At the revPBE level, Zr$_{2}$AsO (R-3m) (at 7.5 GPa) shows an average band velocity magnitude at E$_{F}$ of 4.595 10⁵ m/s.
At the DFT-PBE level, KLuSn$_{2}$O$_{6}$ (Amm2) shows an enthalpy of formation of -2.02 eV/atom.
According to DFT-PBEsol, RbLiH2O2 (Pm) has a cell parameter a of 4.494 angstrom, a unit-cell edge length b of 3.602 angstrom, a unit-cell edge length c of 5.219 angstrom, a mass density of 2.550 g/cm³, an average distance from each atom to its closest neighbor of 1.405 angstrom and a conventional unit-cell parameter β of 102.9 degrees.
According to SevenNet-0 (machine-learned potential), Sr$_{2}$TiSnO$_{6}$ (I4/m) has a V/N of 13.0 Å3/atom.
At the DFT-PBE level, CaFCl (P63/mmc) (-0.75% uniaxial strain along [1-100]) shows a cell parameter a of 3.908 angstrom, a unit-cell edge length c of 8.415 angstrom, a mass density of 2.802 g/cm³, an average distance from each atom to its closest neighbor of 2.526 angstrom, a shortest center-to-vertex distance in the F coordination polyhedron of 2.260 angstrom and a longest F–X distance (X = first-shell neighbor) of 2.266 angstrom.
According to DFT-PBEsol, SnWO$_{5}$ (Amm2) (+1% biaxial strain in the (010) plane) has a longest O–X distance (X = first-shell neighbor) of 2.082 angstrom and an out-of-plane strain normal to (010) of -0.546 %.
In experiments on TlBiS2 (R-3m) at ambient pressure, the melting point is 1013 K. According to DFT-r2SCAN, TlBiS$_{2}$ (thallium bismuth disulfide) (R-3m) (at 0.5 GPa) has a temperature of fusion (T$_{fus}$) of 1111 K.
At the PBE+D3(BJ) level, CuInSn (I4mm) (remark: doubtful) shows an electronic density of states near the Fermi level (within about 0.2 eV) of 0.464 states/eV per atom and an average band velocity magnitude at E$_{F}$ of 10.06 10⁵ m/s.
According to SevenNet-l3i5+D3(BJ) (machine-learned potential), In$_{2}$O$_{3}$ (indium sesquioxide) (R3m) has a lowest zone-centre optic mode frequency (negative when imaginary) of 87.83 1/cm.
At the PET-OMat-S (machine-learned potential) level, InBN2 (P3m1) shows a lowest zone-centre optic mode frequency (negative when imaginary) of -105.2 1/cm.
At the DFT-PBE level, a nanosheet of Ge$_{2}$PtS$_{3}$Se$_{3}$ (remark: doubtful) shows an ionization energy of 5.52 eV.
According to DFT-PBE, NiAgCu4Al2 (R3m) has a V/N of 13.1 Å3/atom.
According to DFT (LDA), Mo$_{2}$Co (Fm-3m) has a cell parameter a of 5.633 angstrom, a mass density of 9.320 g/cm³, an average distance from each atom to its closest neighbor of 2.439 angstrom, a shortest center-to-vertex distance in the Mo coordination polyhedron of 2.439 angstrom and a longest Mo–X distance (X = first-shell neighbor) of 2.439 angstrom.
At the PET-MAD-S 1.6 (machine-learned potential) level, Zr$_{2}$TaNb$_{2}$N$_{5}$ (R3m) shows an enthalpy of formation of -1.46 eV/atom.
At the DFT (LDA) level, Al$_{4}$P$_{2}$AsSb (Pmm2) shows a hole effective mass (harmonic mean over directions) of 0.359 m_e, a G$_{Hill}$ of 42.59 GPa, a Hill-averaged Young's modulus of 107.5 GPa, a Poisson's ratio (Hill) of 0.262 and a Vickers hardness H$_{V}$ from an empirical formula of 6.431 GPa.
According to SevenNet-0 (machine-learned potential), Nb$_{4}$Cr$_{4}$CN$_{3}$ (Amm2) (+4.5% shear strain between [100] and [010]) has an E(ε) − E(0) of 9.761 meV/atom and a shear stress of 6.309 GPa.
According to DFT-PBE, SrZrGaSb (Amm2) (+2% uniaxial strain along [100]) has a cell parameter a of 4.121 angstrom.
At the DFT-PBEsol level, AgCuAl$_{3}$ (P3m1) (-2.4% biaxial strain in the (0001) plane, other dimensions held) shows an electronic density of states near the Fermi level (within about 0.4 eV) of 0.262 states/eV per atom, an E(ε) − E(0) of 14.76 meV/atom and a mean biaxial stress (tension positive) of -6.512 GPa.
According to DFT-PBE, CdZnO2 (P3m1) has a V/N of 14.4 Å3/atom.
At the DFT-r2SCAN level, LuGa3 (Pm-3m) shows an electronic density of states near the Fermi level (within about 0.2 eV) of 0.359 states/eV per atom, an average band velocity magnitude at E$_{F}$ of 8.241 10⁵ m/s, a G$_{Hill}$ of 45.72 GPa, a Hill-averaged Young's modulus of 115.1 GPa, a single-crystal elastic constant C11 of 142.3 GPa and a single-crystal elastic constant C12 of 47.97 GPa.
At the DFT-PBE level, Zr$_{3}$PtS$_{8}$ (R-3m) (remark: without LO-TO splitting) shows an ω$_{max}$(Γ) of 321 1/cm.
At the PET-OMAD-S (machine-learned potential) level, Sr$_{2}$HfPbO$_{6}$ (Fm-3m) (at 5 GPa) shows a G$_{Hill}$ of 76.14 GPa, a Hill-averaged Young's modulus of 198.3 GPa, a single-crystal elastic constant C11 of 320.0 GPa, a single-crystal elastic constant C12 of 90.25 GPa and a single-crystal elastic constant C44 of 57.49 GPa.
At the DFT-PBEsol level, Zn2GaAl3O8 (Cm) (+2% uniaxial strain along [010]) shows a calculated minimum direct energy gap of 2.228 eV.
According to DFT-PBE, PtCoGe$_{2}$ (Pmc2$_{1}$) has a mass density of 11.07 g/cm³, an average distance from each atom to its closest neighbor of 2.401 angstrom, a cell parameter a of 3.561 angstrom, a unit-cell edge length b of 6.174 angstrom, a unit-cell edge length c of 5.451 angstrom and a mean bond length between the Co site and its 6 nearest neighbours of 2.419 angstrom.
According to r²SCAN+rVV10, Ti$_{4}$S$_{2}$Se$_{3}$Te$_{3}$ (P3m1) (on the lattice of Mo4S2Se3Te3) has an average distance from each atom to its closest neighbor of 2.561 angstrom and a mean bond length between the Ti site and its 6 nearest neighbours of 2.584 angstrom.
At the DFT-PBEsol level, Sr$_{3}$HfMn$_{2}$O$_{9}$ (P4mm) (-0.75% biaxial strain in the (001) plane) shows a V/N of 11.9 Å3/atom.
At the PW91 level, AgCu$_{2}$Al (P3m1) (at 7.5 GPa) shows an electronic density of states near the Fermi level (within about 0.4 eV) of 0.252 states/eV per atom.
At the DFT-PBE level, Ga$_{3}$AlO$_{6}$ (Cm) shows an effective mass of electrons of 0.28 m_e.
At the DFT-PBEsol level, K$_{2}$AgGaCl$_{6}$ (Fm-3m) (-0.5% biaxial strain in the (111) plane) shows a cell parameter a of 9.968 angstrom, a mass density of 3.142 g/cm³, an average distance from each atom to its closest neighbor of 2.626 angstrom, a shortest center-to-vertex distance in the Cl coordination polyhedron of 2.375 angstrom, a longest Cl–X distance (X = first-shell neighbor) of 2.609 angstrom and an out-of-plane strain normal to (111) of 0.637 %.
At the PBE0@PBE level, In2GaAlP4 (P3m1) shows a calculated minimum direct energy gap of 2.091 eV.
At the DFT-PBE level, δ-Ni$_{2}$Al$_{3}$ (P-3m1) shows a V/N of 13.9 Å3/atom.
At the WC level, PtNiGeSi (P4mm) shows a calculated energy gap of 0.00 eV.